Calculated properties

| formula | space group | system | functional | remark | result | measured |
|---|---|---|---|---|---|---|
| Ti-Cu-Al compound Ti6CuAl5 | Cmmm, No. 65 | neutral Ti on the Al site (site 2 of 3), 36-atom simulation cell, with respect to the elemental phases | PET-OMat-S (machine-learned potential) | - | formation energy E_f 1.1 eV | - |
| MgPb3S2Se2 | R-3m, No. 166 | - | PET-OMat-S (machine-learned potential) | - | C44 40.67 GPa; VRH Poisson's ratio 0.278; longitudinal wave velocity of the polycrystalline aggregate 3.567 km/s; polycrystalline transverse sound velocity 1.978 km/s; Debye temperature derived from elastic moduli 221.4 K | - |
| GaAl4PAs4 | Cm | (010) surface, 4.0 Å film | GAM | - | valence band maximum below the vacuum level 5.6 eV | - |
| C2Si2U3 | I4/mmm, No. 139 | neutral H in an interstitial position, 35-atom host supercell | PBEsol | - | max. displacement of host atoms 0.085 Å | - |
| hafnium platinum aluminum germanide Hf3PtAl3Ge2 | P-62m, No. 189 | (10-10) face, slab thickness = 5.9 Å | r2SCAN+SOC | - | electronic density of states near the Fermi level (within about 0.2 eV) 0.551 states/eV per atom | - |
| erbium osmium silicide ErOs2Si2 | I4/mmm, No. 139 | (100) face, slab thickness = 6.2 Å | PBEsol | - | nearest-neighbor distance averaged over all atoms 2.507 Å; z_max − z_min of the slab's atomic positions 4.236 Å; minimum nearest-neighbour distance 2.319 Å | - |
| BiKSeTe(11-20) slab | R3m, No. 160 | slab thickness = 4.4 Å | LDA | doubtful: it includes the strain energy of another functional's geometry | surface energy γ 0.3 J/m^2 | - |
| BGa2InP4 | Amm2, No. 38 | - | HSE06 | - | bulk modulus B_0 88 GPa | - |
| Ti-Ag-In compound TiAgIn | P63/mmc, No. 194 | (11-20) face, slab thickness = 4.6 Å | PET-OMAD-S (machine-learned potential) | - | surface energy γ 1.1 J/m^2 | - |
| platinum sulfide PtS | P42/m, No. 84 | Bi atom occupying a Pt lattice site (site 1 of 3), with 6.25% bismuth | HSE06 | - | calculated largest spacing between adjacent energy levels near the Fermi level 0.810 eV; calculated HOMO-LUMO energy gap ΔE_HL 0.000 eV | undoped PtS (P42/mmc): optical gap = 1.4 eV (at an unstated temperature, by diffuse reflectance) |
| Ta-Mo compound Ta3Mo4 | I4/mmm, No. 139 | (001) face, slab thickness = 11.2 Å | r2SCAN | - | nearest-neighbor distance averaged over all atoms 2.736 Å; z_max − z_min of the slab's atomic positions 9.436 Å; minimum nearest-neighbour distance 2.699 Å | - |
| Cu5In | P-62m | (10-10) surface, 4.0 Å film | HISS | - | electronic density of states near the Fermi level (within about 0.2 eV) 0.273 states/eV per atom | - |
| Ba3LaRu2O9 | P63/mmc | neutral Ag interstitial, 30-atom cell | HSE06 | doubtful: the run may have ended in a false, metastable or unconverged electronic or spin state | calculated largest spacing between adjacent energy levels near the Fermi level 0.692 eV; calculated HOMO-LUMO energy gap ΔE_HL 0.000 eV | - |
| CS3Sc4(100) slab | I4/mmm, No. 139 | slab thickness = 7.6 Å | r2SCAN+D3(BJ) | - | E_vac − E_F 2.8 eV | - |
| tantalum tungsten molybdenum nitride TaWMo2N4 | C2, No. 5 | neutral Ta on the Mo site (site 2 of 2), 24-atom simulation cell, with respect to the elemental phases | optB88-vdW | doubtful: it includes the strain energy of another functional's geometry | formation energy E_f -1.7 eV | - |
| S7SeZr4 | Cm, No. 8 | two-dimensional (2D) nanosheet, 1L | r2SCAN+D3(BJ) | - | cleavage energy 0.3 J/m^2 | - |
| magnesium telluride MgTe | R-3m, No. 166 | two-dimensional (2D) nanosheet, 2-layer-thick film | r2SCAN+D3(BJ) | - | electron affinity χ 3.0 eV | - |
| scandium bismuth antimonide Sc4BiSb2 | I-42d, No. 122 | neutral Sc vacancy, 28-atom simulation cell, with respect to the elemental phases | SOGGA | doubtful: it includes the strain energy of another functional's geometry | formation energy E_f 1.5 eV | - |
| Be2Cd5GaSe8 | P1 | close pair | BEEF-vdW | - | calculated largest spacing between adjacent energy levels near the Fermi level 0.834 eV; calculated HOMO-LUMO energy gap ΔE_HL 0.834 eV | - |
| La-Hf-Rh compound LaHfRh2 | P4/mmm, No. 123 | - | HSE06 | - | electronic density of states near the Fermi level (within about 0.4 eV) 0.650 states/eV per atom | - |
| Mg-Rh-Pd-In compound Mg3Rh2PdIn3 | P-62m, No. 189 | neutral In vacancy, 27-atom host supercell | r2SCAN | - | electronic density of states near the Fermi level (within about 0.4 eV) 0.438 states/eV per atom | - |
| strontium zinc gallium germanide Sr2ZnGa4Ge3 | P-4m2, No. 115 | - | SOGGA | - | electronic density of states near the Fermi level (within about 0.4 eV) 0.309 states/eV per atom | - |
| CrCo3 | Pm-3m | Nb substituting for Cr, 1 in 8 | PBEsol | - | spin polarisation near the Fermi level -21.96 % | - |
| Be4Si4SbNAs6 | P1 | - | PET-OMat-S (machine-learned potential) | - | volume 18 Å3/atom | - |